Computed values

CdCuH2F2 (space group Cmmm, orthorhombic)
functional: rev-vdW-DF2
density of states within about 0.2 eV of the Fermi energy: 0.248 states/eV per atom

CuSc intermetallic (space group Cmcm, orthorhombic)
functional: DFT-PBE
remark: doubtful: it includes the strain energy of another functional's geometry
formation energy per atom: -0.25 eV/atom

tetragonal perovskite lead titanate, -0.75% [110] uniaxial strain
functional: PBEsol0
computed electronic band gap: 3.91 eV

HZO (HfZrO4) (space group P-4m2, tetragonal)
functional: DFT-r2SCAN
volume per atom: 11.2 Å³ per atom

Ba2SnRuO6 (space group C2/m)
functional: DFT-PBE
average Sn-site bond length (6 nearest neighbors): 2.144 Å

CdBeSSe (space group P3m1, trigonal)
functional: vdW-DF-cx
remark: doubtful; without LO-TO splitting
top zone-centre optical mode: 327 cm⁻¹

ZrMoCo4 (space group F-43m)
functional: SevenNet-l3i5 (machine-learned potential)
volume per atom: 12.9 Å³ per atom

NdBC (space group I4mm, tetragonal), fixed LaBC cell
functional: DFT-PBEsol
density of states within about 0.2 eV of the Fermi energy: 1.605 states/eV per atom
mean magnitude of the group velocity on the Fermi surface: 0.622 10⁵ m/s
electron spin polarization in an energy window around EF: 79.98 %
maximum spin magnetic moment on a single atom: 2.896 μB

Sb2TeSe (space group P3m1, trigonal), ε_biax = +2% in the (0001) plane, all other strains zero
functional: PBE+D3(BJ)
energy relative to the unstrained structure: 7.723 meV/atom
mean biaxial stress (tension positive): 2.095 GPa

GeSi5C6 (space group P3m1, trigonal)
functional: PBE0@PBE
computed minimum vertical band gap: 4.771 eV

RuFe intermetallic (space group Cm, monoclinic)
functional: DFT-PBEsol
remark: doubtful
density of states within about 0.2 eV of the Fermi energy: 1.428 states/eV per atom

cubic SrTiO3 (space group Pm-3m), started as Pm-3m
functional: DFT (LDA)
volume per atom: 11.5 Å³ per atom
measured: volume 11.91 Å³/atom (diffraction)